DFT results

At the HSE06+D3(BJ) level, the neutral Te vacancy (site 3 of 4) in InBi4Te7 (space group P-3m1) (36-atom cell, from the pure elements) (remark: doubtful: it includes the strain energy of another functional's geometry) shows an E_f of 2.24 eV.

At the BEEF-vdW level, the (11-20) surface plane of La2PTe (space group R3m) (4.2 Å film) shows an electronic DOS in a window of about ±0.2 eV centered on the Fermi energy of 0.771 states/eV per atom.

At the DFT (LDA) level, As on the Ge site in CaMgGe (space group Pnma) (1 in 8) (remark: doubtful: it includes the strain energy of another functional's geometry) shows a substitutional energy of -0.72 eV.

At the DFT (r2SCAN) level, the (100) surface plane of MgY2Cu2 (space group P4/mbm) (3.8 Å film) shows a mean nearest-neighbour distance of 2.735 Å, a z_max − z_min of the slab's atomic positions of 2.583 Å and a shortest interatomic distance of 2.722 Å.

At the r2SCAN-L level, BaSr2O3 (space group Immm) (remark: doubtful) shows a conduction-band effective mass of 0.52 m0.

According to hybrid DFT (HSE06), the neutral P vacancy in Ga4PAs2Sb (space group Amm2) (32-atom cell, from the pure elements) (remark: doubtful: it includes the strain energy of another functional's geometry) has an E_f of 3.72 eV.

At the PET-OMat-S (machine-learned potential) level, Cu on the Ni site (site 3 of 3) in Pt4PdNi3Ge8 (space group Cm) (1 in 6) shows a substitutional energy of 0.78 eV.

At the DFT (PBEsol) level, a neutral Mg-on-Zn antisite in Mg7Zn (space group P3m1) (72-atom cell) shows an electronic DOS in a window of about ±0.4 eV centered on the Fermi energy of 0.363 states/eV per atom.

According to DFT (PBEsol), WMo2Ge4Si2 (space group Fmm2) has a Debye temperature from elastic wave velocities of 565.9 K.

At the hybrid DFT (HSE06) level, Ta on the vanadium site in scheelite-type yttrium orthovanadate (space group I41/a) (1 in 4) shows a calculated largest energy gap near the Fermi level of 4.591 eV and a calculated ε(lowest unoccupied) − ε(highest occupied) of 4.591 eV. Experimentally, undoped YVO4 (I41/amd) has a band gap of 3.8 eV.

According to EV93, the (11-20) surface of Y2SnC (space group P63/mmc) (3.6 Å film) (remark: doubtful) has an electronic DOS in a window of about ±0.2 eV centered on the Fermi energy of 0.249 states/eV per atom.

According to HISS, tin selenide (space group P21/m) has a calculated minimum direct band gap of 1.258 eV and a direction-averaged hole mass mh (harmonic mean) of 0.138 m0. In the lab, SnSe (orthorhombic (GeS-type, Pnma)) shows a smallest direct gap of 1.07 eV (single crystal, 20 K, photoreflectance). In the lab, SnSe (orthorhombic, Pnma) shows a hole mass of 0.15 m_e (density-of-states).

According to r2SCAN+SOC, Pb on the Ag site in Sr3CaAg4 (space group P4/mmm) (1 in 16) has an electronic DOS in a window of about ±0.4 eV centered on the Fermi energy of 0.630 states/eV per atom.

According to hybrid DFT (HSE06), the (010) surface plane of Co3Si (space group Cmcm) (7.3 Å film) (remark: doubtful: the cells may be in different spin or electronic states, so their differences needn't come from the stated change) has a net magnetic moment μ of 1.22 Bohr magnetons per atom.

At the HISS level, AuCuAg2 (space group P4/mmm) shows a calculated Eg of 0.00 eV.

At the r2SCAN+D3(BJ)-ATM level, the (10-10) surface plane of KAg2 (space group P63/mmc) (9.9 Å film) shows an electronic DOS in a window of about ±0.2 eV centered on the Fermi energy of 0.329 states/eV per atom.

At the DFT (LDA) level, a neutral Ir vacancy in Hf2IrAl3 (space group R-3m) (24-atom cell) shows an electronic DOS in a window of about ±0.4 eV centered on the Fermi energy of 0.723 states/eV per atom.

According to hybrid DFT (HSE06), 2H-silver aluminate has a calculated largest energy gap near the Fermi level of 2.891 eV and a calculated ε(lowest unoccupied) − ε(highest occupied) of 2.891 eV. As measured, AgAlO2 (Pna21) has a band gap of 2.95 eV (powder).

At the HSE12s level, a (001)-oriented slab of ScZrBi (about 8 Å thick (on the ordered crystal's own axes), with Lu for the outermost Sc) shows an electron work function of 2.50 eV.

At the HSE12s level, the (100) surface of YCo2AlC (space group Cmcm) (3.8 Å film) shows a calculated Eg of 0.00 eV.

At the PET-OMat-S (machine-learned potential) level, In6TeSe3S4 (space group P1) shows a transverse wave speed cT in a polycrystalline solid of 2.021 km s⁻¹ and a Debye temperature from elastic wave velocities of 226.9 K.

According to DFT (LDA), the (11-20) surface of Ti4AuZnC2 (space group P-6m2) (7.6 Å film) has an electronic DOS in a window of about ±0.2 eV centered on the Fermi energy of 0.683 states/eV per atom.

According to HSEsol, Ag6BiAsO8 (space group R3) has a calculated Eg of 0.00 eV.

At the hybrid DFT (HSE06) level, a neutral N vacancy (next to 4 Hf, 1 Nb and 1 V) in Hf2NbVN4 (space group Cm) (32-atom cell, from the pure elements) (remark: doubtful: it includes the strain energy of another functional's geometry) shows an E_f of 3.16 eV.